Calculated properties

Q: What does DFT-HSE06 give for a (10-10) film of LiTl2TiCl6 (about 12 Å thick (on the ordered crystal's own axes), with Br for the outermost Cl)?
A: The highest spin magnetic moment among all atomic sites is 0.849 Bohr magnetons.

Task: estimate the HLE16 result for a neutral As vacancy defect (Vac<sub>As</sub>) (site 2 of 4) in Ga<sub>7</sub>P<sub>3</sub>As<sub>4</sub> (space group R3m, rhombohedral) (42-atom supercell).
Answer: highest spin magnetic moment among all atomic sites 0.185 Bohr magnetons

Q: What does DFT (LDA) give for the (110) facet of Ba<sub>2</sub>CaFeO<sub>6</sub> (space group Fm-3m, cubic) (t<sub>film</sub> = 5.8 Å)?
A: The highest spin magnetic moment among all atomic sites is 1.586 Bohr magnetons.

Task: estimate the DFT-HSE06 result for a film, in (100) orientation, of EuZnSbF (thickness ≈ 8 Å, As substituted for the outermost Sb).
Answer: highest spin magnetic moment among all atomic sites 6.845 Bohr magnetons

Task: estimate the DFT-HSE06 result for the (11-20) facet of InMnVF<sub>6</sub> (space group P312, trigonal) (t<sub>film</sub> = 8.2 Å).
Answer: highest spin magnetic moment among all atomic sites 4.476 Bohr magnetons

Q: What does HSEsol give for a (11-20) film of La2PtPd (about 8 Å thick ({110} on the underlying cubic axes), with Gd for the outermost La)?
A: The highest spin magnetic moment among all atomic sites is 6.982 Bohr magnetons.

Task: estimate the DFT-HSE06 result for the (11-20) surface of HCoOCl (space group P63mc) (4.9 Å film).
Answer: highest spin magnetic moment among all atomic sites 2.606 Bohr magnetons

Task: estimate the r2SCAN+D3(BJ) result for copper(II) tetracyanoborate (space group C2/m, monoclinic).
Answer: highest spin magnetic moment among all atomic sites 0.751 Bohr magnetons

Task: estimate the DFT-r2SCAN result for a two-dimensional structure of Co<sub>2</sub>TeO<sub>3</sub>Cl<sub>2</sub>.
Answer: highest spin magnetic moment among all atomic sites 2.623 Bohr magnetons

In experiments on BaEr2NiO5 (Immm), the ordered moment is 7.9 μB (for Er, 4 K, neutron powder diffraction).
Task: estimate the r2SCAN+SOC result for BaEr<sub>2</sub>NiO<sub>5</sub> (space group Immm, orthorhombic).
Answer: highest spin magnetic moment among all atomic sites 2.851 Bohr magnetons and maximum absolute m<sub>orb</sub> over all atomic sites 1.043 Bohr magnetons

Q: What does DFT (LDA) give for MgMnBi<sub>2</sub>S<sub>4</sub>Cl<sub>2</sub> (space group C2/m, monoclinic) (remark: not the ground state)?
A: The highest spin magnetic moment among all atomic sites is 4.638 Bohr magnetons.

Q: What does DFT-r2SCAN give for BaLaMnNbO6 (space group P1) (remark: not the ground state)?
A: The highest spin magnetic moment among all atomic sites is 4.301 Bohr magnetons.

Q: What does LDA+U give for the (11-20) facet of CuAlF<sub>6</sub> (space group R-3, rhombohedral) (t<sub>film</sub> = 4.8 Å)?
A: The highest spin magnetic moment among all atomic sites is 0.001 Bohr magnetons.

Q: What does DFT-HSE06 give for terbium vanadate (space group I4<sub>1</sub>/amd, tetragonal)?
A: The highest spin magnetic moment among all atomic sites is 5.922 Bohr magnetons.

Task: estimate the DFT-HSE06 result for the (10-10) facet of MnCu<sub>4</sub>In (space group P6<sub>3</sub>mc, hexagonal) (t<sub>film</sub> = 4.2 Å) (remark: doubtful: the result may have an error that comes from the set-up or the analysis).
Answer: highest spin magnetic moment among all atomic sites 4.458 Bohr magnetons

Q: What does DFT-HSE06 give for a film, in (001) orientation, of Pt<sub>2</sub>NiCu<sub>3</sub> (thickness t ≈ 11 Å (ordered-cell indices), Co substitution at the outermost Cu sites)?
A: The highest spin magnetic moment among all atomic sites is 2.401 Bohr magnetons.

Task: estimate the HLE17 result for CaInVF<sub>6</sub> (space group P312, trigonal).
Answer: highest spin magnetic moment among all atomic sites 1.912 Bohr magnetons

Task: estimate the r2SCAN+rVV10 result for copper titanate (space group P-1, triclinic) (remark: doubtful).
Answer: highest spin magnetic moment among all atomic sites 0.677 Bohr magnetons

Task: estimate the r2SCAN+rVV10 result for a two-dimensional structure of vanadium diselenide (space group P-6m2, hexagonal) (layer count 4).
Answer: highest spin magnetic moment among all atomic sites 1.121 Bohr magnetons

Task: estimate the AM05 result for the (0001) surface of MnNi3 (space group P63/mmc) (6.1 Å film).
Answer: highest spin magnetic moment among all atomic sites 3.572 Bohr magnetons

Task: estimate the DFT-PBEsol result for the (100) facet of Ca<sub>2</sub>CuF<sub>8</sub> (space group C2/m, monoclinic) (t<sub>film</sub> = 13.3 Å).
Answer: highest spin magnetic moment among all atomic sites 0.522 Bohr magnetons

Q: What does PBEsol0 give for NaTiAlTaO<sub>6</sub> (space group R3, rhombohedral)?
A: The highest spin magnetic moment among all atomic sites is 0.739 Bohr magnetons.

Q: What does DFT-r2SCAN give for the (010) facet of MoInO<sub>4</sub> (space group Cmmm, orthorhombic) (t<sub>film</sub> = 6.8 Å)?
A: The highest spin magnetic moment among all atomic sites is 0.677 Bohr magnetons.

Q: What does DFT-PBEsol give for Ge replacing O (Ge<sub>O</sub>) (6-fold site) in hexagonal lanthanum oxide (space group P-3m1, trigonal) (1/18 substitution) (remark: doubtful: two programs disagree under PBEsol)?
A: The highest spin magnetic moment among all atomic sites is 0.621 Bohr magnetons.